r2SCAN run on orthorhombic V₂Fe₃Al (#65) finished: largest spin moment within a sphere = 1.80 μB
r2SCAN run on orthorhombic Y₇S (#63) finished: largest spin moment within a sphere = 0.30 μB
r2SCAN run on tetragonal Cu₂MnHfS₄ (#121) finished: largest spin moment within a sphere = 4.14 μB
r²SCAN+U run on orthorhombic Fe₂(HPO₃)F₂ (#62) finished: largest spin moment within a sphere = 3.48 μB, mean spin splitting in the top 1 eV of filled states = 0.001 eV, mean spin splitting in the bottom 1 eV of empty states = 0.008 eV, best other order less best altermagnet = 0.1 meV per magnetic atom
r²SCAN+rVV10 run on TlPtUSe3 (Cmcm) finished: largest spin moment within a sphere = 1.83 μB, best other order less best altermagnet = -13 meV per magnetic atom
r2SCAN run on tetragonal LaSc₂Mg₃ (#123) finished: largest spin moment within a sphere = 0.22 μB
r²SCAN+U run on langbeinite K₂Ni₂(SO₄)₃ finished: largest spin moment within a sphere = 1.75 μB, mean spin splitting in the top 1 eV of filled states = 0.005 eV, mean spin splitting in the bottom 1 eV of empty states = 0.00 eV, best other order less best altermagnet = 0.0 meV per magnetic atom; vs measured: ordered moment = 2.44 μB (cubic langbeinite, single crystal, for Ni, 0.7 K, pulsed-field magnetization up to 60 T)
r2SCAN run on Gd3NCl6 (P-1) finished: largest spin moment within a sphere = 6.85 μB
r2SCAN run on Sr8Ca2La (C2/m) finished: largest spin moment within a sphere = 1.05 μB
r²SCAN+rVV10 run on C10H14Cl2CoN2O2 (P-1) finished: largest spin moment within a sphere = 2.57 μB
r²SCAN+rVV10 run on monoclinic Na₂Bi₂US₆ (#12) finished: largest spin moment within a sphere = 1.90 μB
r2SCAN run on tetragonal TiMnIr₆ (#123) finished: largest spin moment within a sphere = 3.48 μB